* tetragonal PbO, (110) biaxial strain, ε = -1.5%: optB88-vdW volume 20 Å³ per atom [experiment: unstrained PbO (P4/nmm): volume 19.64 Å³/atom (diffraction)]
* Ni₅V (Cmmm, #65): HISS volume 11 Å³ per atom
* Al₃GaInAs₅ (Imm2, #44): r2SCAN volume 24 Å³ per atom
* TlK₂Cl₃ (Immm, #71): HSE06 volume 33 Å³ per atom
* Nb4CSb2P (P-3m1): r2SCAN volume 17 Å³ per atom
* Nb₂VCN₂ (I4/mmm, #139): HISS volume 10 Å³ per atom
* SrMgLa2 (Fm-3m): HSE06 volume 37 Å³ per atom
* In2ScAl2N5 (R3m): MACE-MPA-0 (machine-learned potential) volume 14 Å³ per atom
* Cu₆WTi₂ (P6/mmm, #191): mBEEF volume 13 Å³ per atom
* MgY3C (Pm-3m): r2SCAN volume 25 Å³ per atom
* RhKO₂ (P-3m1, #164): MACE-MPA-0 (machine-learned potential) volume 14 Å³ per atom
* Cd₃SrO₄ (Pm-3m, #221): MACE-MPA-0 (machine-learned potential) volume 15 Å³ per atom